Within MACE-MPA-0 (machine-learned potential), La2Cu2Al5Ga [No. 38] is found to have a formation energy of -0.52 eV per atom.
Y2PTe [No. 194] was studied in r²SCAN, where its formation energy equals -1.84 eV per atom.
Within HSE, Ti6C2N [No. 136] is found to have a formation energy of -1.01 eV per atom.
Within DFT-LDA, Ba5Ta4O15 [P-3m1] (remark: doubtful: it includes the strain energy of another functional's geometry) is found to have a formation energy of -3.54 eV per atom.
MgV2Ir3 [P4/mmm] was studied in GGA-PBEsol, where its formation energy equals -0.45 eV per atom.
Within r²SCAN, Sr4Ga2SiGeN2 [No. 6] is found to have a formation energy of -0.78 eV per atom.
Within DFT-LDA, a 2D sheet of TiS3 [No. 63] (1 layer) (remark: doubtful: it includes the strain energy of another functional's geometry) is found to have a formation energy of -1.21 eV per atom.
Within r2SCAN+rVV10, SnGe3Pb5C [No. 160] is found to have a formation energy of 0.50 eV per atom.
Within mBEEF, a 2D sheet of Hf3S2SeTe3 [No. 146] (1 layer) (remark: doubtful: it includes the strain energy of another functional's geometry) is found to have a formation energy of -1.23 eV per atom.
A 2D sheet of AlOCl [No. 29] (1 layer) was studied in MACE-MPA-0+D3(BJ) (machine-learned potential), where its formation energy equals -2.54 eV per atom.
Ca4Ag2AuBi [No. 166] was studied in PET-OMat-S (machine-learned potential), where its formation energy equals -0.58 eV per atom.
Within GGA-PBEsol, Ga13CN [R3m] is found to have a formation energy of 0.13 eV per atom.
Within GGA-PBEsol, K2Sb2STe3 [No. 1] is found to have a formation energy of -0.52 eV per atom.
Ir3Rh3Pt2Al8 [Fmm2] was studied in r2SCAN+SOC (remark: doubtful: it includes the strain energy of another functional's geometry), where its formation energy equals -1.04 eV per atom.
Within r²SCAN, Sr3Zn6Ga3Pb2Ge [No. 42] is found to have a formation energy of -0.38 eV per atom.
Within OFR2, Al3Sb2As [Cmcm] is found to have a formation energy of -0.09 eV per atom.
PtAuGa2 [No. 164] was studied in MACE-MPA-0 (machine-learned potential), where its formation energy equals -0.45 eV per atom.
Measurements on ScZn (Pm-3m) find a formation enthalpy of -83 kJ/mol (298 K, high-temperature direct synthesis calorimetry). Within OFR2, CsCl-type ScZn (remark: doubtful: it includes the strain energy of another functional's geometry) is found to have a formation energy of -0.39 eV per atom.
Within HSE, Fe5Co2Ni5 [C2/m] (remark: doubtful: it includes the strain energy of another functional's geometry) is found to have a formation energy of -0.12 eV per atom.
Ba4Ta2O9 [No. 176] was studied in SCAN (remark: doubtful: it includes the strain energy of another functional's geometry), where its formation energy equals -3.28 eV per atom.
AgCu2Al [No. 99] was studied in DFT-LDA (remark: doubtful: it includes the strain energy of another functional's geometry), where its formation energy equals -0.09 eV per atom.
Ag8Sn [No. 139] was studied in vdW-DF2, where its formation energy equals 0.04 eV per atom.
Mg8HfZr3Pb4 [I4/mmm] was studied in HSE, where its formation energy equals -0.14 eV per atom.
Within optB88-vdW, ZrVSe4 [P21] (remark: doubtful: it includes the strain energy of another functional's geometry) is found to have a formation energy of -0.86 eV per atom.